DFT results

rSCAN predicts that Na₅PF₂ (P4/mmm) (at 12 GPa) (remark: doubtful) has a density of states within about 0.2 eV of the Fermi level of 0.085 states/eV per atom.

DFT (PBEsol) gives TaGe (F4̄3m) a density of states within about 0.2 eV of the Fermi level of 0.818 states/eV per atom and a mean Fermi velocity of 3.832 10⁵ m/s.

DFT (PBEsol) predicts that LaRe₃Si₂ (P6/mmm) (remark: doubtful) has a density of states within about 0.2 eV of the Fermi level of 0.768 states/eV per atom.

RPBE predicts that PtSb (P6₃/mmc) (constrained to the PtBi lattice) has a density of states within about 0.2 eV of the Fermi level of 0.548 states/eV per atom and a mean Fermi velocity of 7.605 10⁵ m/s.

DFT (PBEsol) gives Zr2TiC3 (Immm) a density of states within about 0.2 eV of the Fermi level of 0.156 states/eV per atom.

r2SCAN meta-GGA gives Ni₈PI (P4̄) (remark: doubtful) a density of states within about 0.2 eV of the Fermi level of 0.700 states/eV per atom.

r2SCAN meta-GGA gives ZrWGe₂ (P6̄m2) a density of states within about 0.2 eV of the Fermi level of 0.859 states/eV per atom and a mean Fermi velocity of 3.913 10⁵ m/s.

DFT (PBE) predicts that ZrTiSi₂ (Pmn2₁) (-4.5% (001) biaxial strain, out-of-plane dimension fixed) has a density of states within about 0.2 eV of the Fermi level of 0.307 states/eV per atom, an energy relative to the unstrained cell of 82.35 meV/atom and a mean in-plane stress, positive in tension of -19.68 GPa.

r2SCAN meta-GGA predicts that SnSi₃CGe₃ (Pmm2) (-3.6% (001) biaxial strain, out-of-plane dimension fixed) has a density of states within about 0.2 eV of the Fermi level of 0.113 states/eV per atom and a mean in-plane stress, positive in tension of -8.613 GPa.

rSCAN gives silver aluminium telluride (P3̄m1) (+3% (0001) biaxial strain, out-of-plane dimension fixed) (remark: doubtful) a density of states within about 0.2 eV of the Fermi level of 0.083 states/eV per atom.

TPSS predicts that VIrSi₂ (Pmc2₁) ((001)-plane biaxial strain: -1%) has a density of states within about 0.2 eV of the Fermi level of 0.483 states/eV per atom.

DFT (PBEsol) gives Co3Au3Sn2 (Amm2) (-3% uniaxial strain along [100]) a density of states within about 0.2 eV of the Fermi level of 1.108 states/eV per atom, a spin polarisation near the Fermi level of -61.87 % and a largest spin moment on one atom of 1.572 μB.

DFT (PBE) gives orthorhombic PtSi (Pnma) (-1.5% biaxial strain in the (001) plane) a density of states within about 0.2 eV of the Fermi level of 0.254 states/eV per atom, an energy relative to the unstrained cell of 5.953 meV/atom and a mean in-plane stress, positive in tension of -4.050 GPa.

PBE+D3 predicts that fcc Sb (Fm-3m) has a density of states within about 0.2 eV of the Fermi level of 0.703 states/eV per atom and a mean Fermi velocity of 13.79 10⁵ m/s.

rev-vdW-DF2 gives NbMoRu₆ (P4/mmm) ((001)-plane biaxial strain: +2%) a density of states within about 0.2 eV of the Fermi level of 1.077 states/eV per atom, an energy relative to the unstrained cell of 13.79 meV/atom and a mean in-plane stress, positive in tension of 7.367 GPa.

DFT (PBE) gives In₂Bi (P6/mmm) (remark: doubtful) a density of states within about 0.2 eV of the Fermi level of 0.430 states/eV per atom.

TPSS gives BeHg₂ (Amm2) a density of states within about 0.2 eV of the Fermi level of 0.293 states/eV per atom.

DFT-LDA predicts that a sheet of VNbS4 (+2% uniaxial strain along a shortest lattice vector, other dimensions held) has a density of states within about 0.2 eV of the Fermi level of 0.931 states/eV per atom and a largest spin moment on one atom of 0.000 μB.

revTPSS gives TiCo (Pm3̄m) a density of states within about 0.2 eV of the Fermi level of 0.732 states/eV per atom, a mean Fermi velocity of 3.979 10⁵ m/s and a largest spin moment on one atom of 0.987 μB.

r2SCAN meta-GGA predicts that In₂SbAl₂As₅ (R3m) (constrained to the In₂GaAl₂As₅ lattice) has a density of states within about 0.2 eV of the Fermi level of 0.217 states/eV per atom.

PBE+D3(BJ) predicts that titanium(IV) sulfide (P3̄m1) ((0001)-plane biaxial strain: +3%) (remark: doubtful) has a density of states within about 0.2 eV of the Fermi level of 0.144 states/eV per atom.

DFT (PBE) gives AgNiAl2 (P-6m2) (remark: doubtful) a density of states within about 0.2 eV of the Fermi level of 0.354 states/eV per atom.

revPBE predicts that Sr₂BiNbO₆ (P4/mmm) has a density of states within about 0.2 eV of the Fermi level of 0.130 states/eV per atom.

DFT (PBEsol) predicts that LiCaGa (P-6m2) has a density of states within about 0.2 eV of the Fermi level of 0.841 states/eV per atom, a shear modulus (Hill average) of 13.50 GPa, a Young's modulus (Hill average) of 34.94 GPa, an elastic constant C11 of 61.01 GPa, an elastic constant C12 of 26.94 GPa and an elastic constant C13 of 14.49 GPa.

DFT (PBEsol) predicts that Li₆CSe (P6̄m2) (at 6 GPa) has a density of states within about 0.2 eV of the Fermi level of 0.107 states/eV per atom.

optB88-vdW predicts that alpha-tungsten has a density of states within about 0.2 eV of the Fermi level of 0.467 states/eV per atom, a mean Fermi velocity of 8.075 10⁵ m/s, a shear modulus (Hill average) of 147.1 GPa, a Young's modulus (Hill average) of 379.7 GPa, an elastic constant C11 of 511.4 GPa and an elastic constant C12 of 198.6 GPa. As measured, W (Im-3m) has a shear modulus of 160.2 GPa (295 K, Voigt-Reuss-Hill average of ultrasonic elastic constants), a Young's modulus of 407 GPa (wire), a C11 of 501 GPa (bcc, single crystal, 298 K) and a C12 of 198 GPa (bcc).

r2SCAN meta-GGA gives zirconium monosulfide (P4/nmm) a density of states within about 0.2 eV of the Fermi level of 0.588 states/eV per atom and a mean Fermi velocity of 5.515 10⁵ m/s.

DFT (PBEsol) gives L10 MnPd (P4/mmm) (remark: not the ground state; doubtful) a density of states within about 0.2 eV of the Fermi level of 0.421 states/eV per atom.

PBEsol+D3(BJ) predicts that InAlAs₂ (P3̄m1) has a density of states within about 0.2 eV of the Fermi level of 0.382 states/eV per atom and a mean Fermi velocity of 6.547 10⁵ m/s.

DFT (PBE) predicts that Ga₂NAs (P3m1) has a density of states within about 0.2 eV of the Fermi level of 0.139 states/eV per atom.

r2SCAN meta-GGA predicts that SrAl2NbO6 (I-42m) has a density of states within about 0.2 eV of the Fermi level of 0.372 states/eV per atom.

rev-vdW-DF2 predicts that HfZr₂TiN₄ (C2/m) has a density of states within about 0.2 eV of the Fermi level of 0.380 states/eV per atom.